{"compound": "Co2NiSi6", "space_group": "P-3m1", "system": "-3.6% biaxial strain in the (0001) plane", "method": "SevenNet-0 (machine-learned potential)", "lowest optical-branch frequency at the BZ center (negative for an imaginary mode) [cm^-1]": 86.58}
{"compound": "Sc2Y2AlN5", "space_group": "C2/m", "method": "mBJ", "conduction-band effective mass [m0]": 0.36}
{"compound": "ordered CuIn0.5Al0.5S2", "space_group": "I-4", "system": "-2% biaxial strain in the (001) plane", "method": "PBE+D3(BJ)", "V/N [Å3/atom]": 19.5}
{"compound": "K2NaScF6", "space_group": "P4/mmm", "system": "P4/mmm order with 33% unlike pairs", "method": "PET-OMAD-S (machine-learned potential)", "V/N [Å3/atom]": 15.7, "expt.": "K2NaScF6 (Fm-3m): volume = 15.20 Å³/atom (diffraction)"}
{"compound": "Sn2GeSeTe2", "space_group": "P-3m1", "method": "LDA", "lowest optical-branch frequency at the BZ center (negative for an imaginary mode) [cm^-1]": -47.48}
{"compound": "Sr3SiSe", "space_group": "P3m1", "method": "PBE", "unit cell dimension a [angstrom]": 4.972, "cell parameter along the c axis [angstrom]": 8.276, "ρ_calc [g/cm^3]": 3.467, "average distance from each atom to its closest neighbor [angstrom]": 3.122, "shortest Sr nearest-neighbour distance [angstrom]": 2.967, "distance from strontium to the furthest atom in its first coordination sphere [angstrom]": 3.987}
{"compound": "Ba2SrTi3O9", "space_group": "Cm", "method": "SevenNet-l3i5 (machine-learned potential)", "K_0 [GPa]": 99}
{"compound": "Cu2CdSnO4", "space_group": "C2/m", "system": "-1.2% biaxial strain in the (100) plane", "method": "PBEsol", "unit cell dimension a [angstrom]": 11.83, "b lattice parameter [angstrom]": 3.219, "cell parameter along the c axis [angstrom]": 5.841, "ρ_calc [g/cm^3]": 6.400, "average distance from each atom to its closest neighbor [angstrom]": 1.911, "shortest Sn nearest-neighbour distance [angstrom]": 2.043}
{"compound": "Cu4GaAsO8", "space_group": "I-4m2", "method": "LDA", "DOS within ~0.4 eV of E_F [states/eV per atom]": 0.547, "largest single-site spin moment (m_max) [μB]": 0.001}
{"compound": "Hf2ZrTiS8", "space_group": "P2/m", "system": "+4.5% uniaxial strain along [010], other dimensions held", "method": "GW (G0W0@PBE)", "calculated direct gap E_g,dir [eV]": 1.458}
{"compound": "ordered Ba0.5Sr0.5RuO3", "space_group": "P4/mmm", "method": "r²SCAN", "remark": "doubtful", "largest single-site spin moment (m_max) [μB]": 1.457}
{"compound": "GaAlN2", "space_group": "P3m1", "system": "+1.5% biaxial strain in the (11-20) plane", "method": "PBE", "static relative permittivity": 10.0}